formula	space group	functional	result	expt.
thorium sesquisulfide	Pnma, No. 62	r²SCAN	bulk modulus B 99 GPa	-
SmAg2Si2	I4/mmm	r²SCAN	atomic volume 18.8 Å³/atom	volume 18.58 Å³/atom (diffraction)
calcium tetrafluoroborate	C2/m, No. 12	r²SCAN	heat of formation -3.42 eV atom⁻¹	-
VW6Mo	Cmmm	r²SCAN	C_abs/V of a small sphere in water (400–700 nm) 11 μm²/μm³; C_abs/V of a small sphere in water (700–1350 nm) 4.2 μm²/μm³	-
K-Au-Sn compound K3AuSn4	Pmmn, No. 59	r²SCAN	average QTAIM charge of K 0.78 e; average QTAIM charge of Au -0.92 e; average QTAIM charge of Sn -0.36 e	-
sodium strontium osmium oxide Na2SrOsO6	P2_1/c, No. 14	r²SCAN	effective mass of electrons at an angle of 6° to the crystallographic a axis 0.65 m_e; effective electron mass in the b direction 0.80 m_e; me* (6° from c*) 1.6 m_e	-
Hf-Zr-Al-Bi compound Hf3Zr3AlBi2	P-62m, No. 189	r²SCAN	mean Bader atomic volume of hafnium 19.5 Å³; mean Bader atomic volume of zirconium 19.1 Å³; mean Bader atomic volume of aluminum 21.9 Å³; mean Bader atomic volume of bismuth 33.1 Å³	-
Sc-Ta-Pd-Sn compound ScTaPd2Sn2	Pmn2_1, No. 31	HSE06	calculated minimum direct band gap 0.69 eV; calculated energy gap including spin-orbit interaction 0.54 eV; calculated SOC-corrected minimum direct gap 0.69 eV	-
silver copper zirconium chloride AgCu2ZrCl8	P-1, No. 2	r²SCAN+rVV10	VB1–VB2 splitting in the spin channel of the VBM 0.00 eV	-
NaReH2Cl8	P-1, No. 2	r²SCAN+rVV10	electron density-of-states effective mass 7.4 m_e; conduction band effective density of states Nc at 300 K 5e+20 per cm³; energy separation to the next conduction band of the same spin 0.70 eV; hole mass 2.7 m_e; hole density-of-states effective mass 6.3 m_e; effective valence band density of states (300 K) 3.9e+20 per cm³	-
Na2Cd3(P2O7)2	P-1	r²SCAN	single-crystal elastic constant C24 5.2 GPa; single-crystal elastic constant C25 -4.2 GPa; single-crystal elastic constant C26 -1.2 GPa; single-crystal elastic constant C34 3.7 GPa; single-crystal elastic constant C35 -4.6 GPa; single-crystal elastic constant C36 9.1 GPa	-
Pt-Zn compound Pt3Zn7	C2/m, No. 12	r²SCAN	ε″ (interband, 3 eV) 10; ε″ (interband, 5 eV) 7.7	-